Calculated properties

Formula; Symmetry; Case; measured; Theory; Remark; Result
TiRu2Ga; P4/mmm; -; -; DFT-PBEsol; -; "density 9.721 g/cm³; nearest-neighbor distance averaged over all atoms 2.609 angstrom; length of lattice vector a 4.215 angstrom; cell parameter along the c axis 3.075 angstrom; mean distance between the gallium site and the 8 closest atoms 2.609 angstrom"
potassium fluoride (KF); Fm-3m; -; bulk modulus = 30.5 GPa; DFT-PBE; -; K0 29 GPa
Na2In2Se3S; Cm; -; -; DFT-PBEsol; -; "polycrystalline transverse sound velocity 2.313 km s⁻¹; Debye temperature from elastic constants 268.8 K"
cubic zinc sulphide; -; uniaxially strained by -3% along [001]; unstrained ZnS (zincblende, F-43m): electron mass = 0.34 m_e (average mass at zone centre); DFT-PBEsol; -; electron effective mass m* 0.17 m_e
lanthanum monotelluride (LaTe); P63/mmc; -; -; LDA (VWN); doubtful; average electron speed at the Fermi level 3.652 10⁵ m/s
Sc2InN3; P-3m1; -; -; MACE-MPA-0 (machine-learned potential); -; average volume per atom 12 Å³ per atom
zirconium silicon telluride (ZrSiTe); P4/nmm; -; volume = 21.58 Å³/atom (diffraction); PET-OMAD-S (machine-learned potential); -; average volume per atom 21 Å³ per atom
zinc blende boron phosphide; -; external pressure of 10 GPa; BP (zincblende, F-43m) at ambient pressure: band gap = 2.1 eV (300 K); HSE06@PBE; -; calculated band gap 1.9 eV
SrPd2P2; I4/mmm; -; volume = 17.48 Å³/atom (diffraction); DFT-PBEsol; -; average volume per atom 17 Å³ per atom
TaTiMoP3; P3m1; -; -; PET-OMat-S (machine-learned potential); -; K0 173 GPa
C15 TaV2; Fd-3m; +3% biaxial strain in (001), no Poisson relaxation; -; DFT-PBEsol; doubtful; resistivity ρ at 300 K 106 micro-ohm cm
fluorite-type platinum dialuminide; -; +3% biaxial strain parallel to (110); -; PBE+rVV10L; -; "density of electronic states g(E) within roughly 0.2 eV on either side of the Fermi level 0.404 states/eV per atom; average electron speed at the Fermi level 9.603 10⁵ m/s; direction-averaged Drude plasma frequency 7.771 eV; mean ρ0 × λ over crystal directions 8.422 10⁻¹⁶ Ω m²; average in-plane normal stress (+ tensile, − compressive) 3.529 GPa"
calcite (calcium carbonate); -; -; -; HSE06@PBE; -; calculated band gap 7.2 eV
2H-SnS2; P-3m1; -1% biaxial strain in the (0001) plane; -; PBE+D3(BJ); -; "polycrystalline shear modulus in the Voigt-Reuss-Hill approximation 23.42 GPa; isotropic Young's modulus in the Voigt–Reuss–Hill (VRH) scheme 58.19 GPa; second-order elastic constant C11 134.4 GPa; second-order elastic constant C12 35.90 GPa; second-order elastic constant C13 13.89 GPa"
TiMo3Al2C2; P3m1; -; -; DFT-PBEsol; -; ΔEf -0.4 eV atom⁻¹
InSn3; I4/mmm; -; -; DFT-PBEsol; -; frequency of the highest optical mode at Γ in the computed cell 113.3 cm^-1
CdZnS2; P-4m2; +1.2% biaxial strain in the (001) plane; -; PBE+D3(BJ); without LO-TO splitting; highest-frequency Γ mode without LO–TO splitting 303 cm^-1
cubic cesium potassium antimonide; -; external pressure of 4.5 GPa; -; DFT-PBEsol; -; average volume per atom 32 Å³ per atom
copper (Cu); Fm-3m; external pressure of 1.5 GPa; Cu (Fm-3m) at ambient pressure: plasma energy = 8.8 eV (Drude fit to optical data); DFT-r2SCAN; -; "density of electronic states g(E) within roughly 0.2 eV on either side of the Fermi level 0.285 states/eV per atom; average electron speed at the Fermi level 11.42 10⁵ m/s; direction-averaged Drude plasma frequency 9.287 eV; mean ρ0 × λ over crystal directions 6.546 10⁻¹⁶ Ω m²"
zinc blende beryllium selenide; F-43m; external pressure of 20 GPa; BeSe (F-43m) at ambient pressure: bulk modulus = 92.2 GPa; DFT-PBEsol; -; K0 151 GPa
TiMoN; R3m; -; -; DFT-PBEsol; -; "mean ρ0 × λ over crystal directions 11.31 10⁻¹⁶ Ω m²; ρ0λ within the basal plane 11.37 10⁻¹⁶ Ω m²; ρλ along the c-axis 11.20 10⁻¹⁶ Ω m²; Poisson's ratio (Voigt–Reuss–Hill average) 0.384"
ordered ZnSe0.5Te0.5; P-4m2; -2.4% biaxial strain parallel to (001); -; DFT-PBEsol; -; "second-order elastic constant C33 91.42 GPa; second-order elastic constant C44 33.91 GPa; E(ε) − E(0) 7.594 meV/atom; average in-plane normal stress (+ tensile, − compressive) -1.841 GPa; Poisson's ratio (Voigt–Reuss–Hill average) 0.322; longitudinal sound speed in the polycrystalline material 4.134 km s⁻¹"
w-boron nitride; -; -; bulk modulus = 400 GPa (wurtzite, 300 K); rev-vdW-DF2; -; K0 375 GPa
L12 Pt3Sn; Pm-3m; +1% biaxial strain parallel to (001); -; DFT-r2SCAN; -; "density of electronic states g(E) within roughly 0.2 eV on either side of the Fermi level 0.270 states/eV per atom; average electron speed at the Fermi level 3.359 10⁵ m/s; direction-averaged Drude plasma frequency 2.323 eV; bare in-plane plasma frequency ωp,ab 2.218 eV; c-axis Drude plasma frequency 2.521 eV; mean ρ0 × λ over crystal directions 35.26 10⁻¹⁶ Ω m²"
AlNbC2; R-3m; -; -; DFT-r2SCAN; -; "ρ0λ within the basal plane 17.04 10⁻¹⁶ Ω m²; ρλ along the c-axis 19.56 10⁻¹⁶ Ω m²"
zirconium monosulfide (ZrS); P4/nmm; strained +4.5% in shear between [100] and [001]; -; DFT-r2SCAN; doubtful: the cells may differ in a second way, such as a distortion that only some of them made, so their differences needn't come from the stated change; "density of electronic states g(E) within roughly 0.2 eV on either side of the Fermi level 0.487 states/eV per atom; average electron speed at the Fermi level 4.773 10⁵ m/s; direction-averaged Drude plasma frequency 4.761 eV; mean ρ0 × λ over crystal directions 13.34 10⁻¹⁶ Ω m²; E(ε) − E(0) -3.977 meV/atom; shear stress component 0.848 GPa"
antifluorite potassium telluride; -; -; -; DFT-PBEsol; doubtful; harmonic average of the effective mass of holes over crystal directions 2.454 m_e
WC-type hafnium monosulfide; P-6m2; -; -; PET-OMAD-S (machine-learned potential); -; "second-order elastic constant C44 140.8 GPa; Poisson's ratio (Voigt–Reuss–Hill average) 0.226; longitudinal sound speed in the polycrystalline material 5.334 km s⁻¹; polycrystalline transverse sound velocity 3.175 km s⁻¹; Debye temperature from elastic constants 409.9 K"
IrCu; P-6m2; -; -; PET-OMat-S (machine-learned potential); -; average volume per atom 13 Å³ per atom
hexagonal lithium phosphide; P63/mmc; +2% biaxial strain in (0001), no Poisson relaxation; -; PET-OMat-S (machine-learned potential); -; lowest optical phonon frequency at Γ (imaginary shown as negative) 114.7 cm^-1
Al3AsSb2; P3m1; uniaxially strained by -1.5% along [0001]; -; GW (G0W0@LDA); -; calculated band gap 0.8 eV
InAl2N3; P3m1; +3% biaxial strain in (0001), no Poisson relaxation; -; PET-MAD-S 1.6 (machine-learned potential); -; "E(ε) − E(0) 27.80 meV/atom; average in-plane normal stress (+ tensile, − compressive) 11.57 GPa"